Calculated properties

1. wurtzite indium antimonide, (112̄0) facet, 7.0 Å slab: PBEsol calculated band gap 0.72 eV [experiment: bulk InSb (zincblende, F-43m): band gap = 0.18 eV (298 K)]
2. ZnSiCS (space group R3m), (112̄0) facet, 9.9 Å slab: PBEsol calculated band gap 1.02 eV
3. RuIr (space group C2/m), (100) surface, 17.5 Å film: r2SCAN calculated band gap 0.00 eV
4. Ge₂SSe (space group P2₁/m): rev-vdW-DF2 calculated band gap 0.93 eV [experiment: Ge2SSe (alloy, Pnma): band gap = 1.28 eV (optical absorption)]